{"compound": "chalcopyrite ZnSiAs2", "measured": "band gap 1.7 eV", "method": "SCAN0", "calculated maximum gap around the Fermi energy [eV]": 2.565, "calculated energy of the lowest unoccupied state relative to the highest occupied state [eV]": 2.565}
{"compound": "monoclinic LaSb2", "space_group": "P2_1/c, #14", "measured": "LaSb2 (Cmce): formation enthalpy -276 kJ/mol (300 K, direct-reaction isoperibol calorimetry)", "method": "r2SCAN", "remark": "doubtful: it includes the strain energy of another functional's geometry", "formation energy [eV atom⁻¹]": -1.01}